Simulation summary

According to PET-OMAD-S (machine-learned potential), selenium dioxide in No. 43 has a mean atomic volume of 13.9 Å³ per atom. Measurements on SeO2 (P42/mbc) find a volume of 14.65 Å³/atom (173 K, diffraction). At the HSE level, ZnGa4P4S in R3m shows a theoretical band gap Eg of 2.30 eV. According to GGA-PBEsol, Ag₂HgBr₂I₂ in No. 1 has a polycrystalline shear wave velocity of 0.928 km/s and a ΘD (elastic) of 96.39 K. According to TASK, MgZnSSe in No. 160 (ε_biax = +3% in the (101̄0) plane) has a theoretical band gap Eg of 2.98 eV.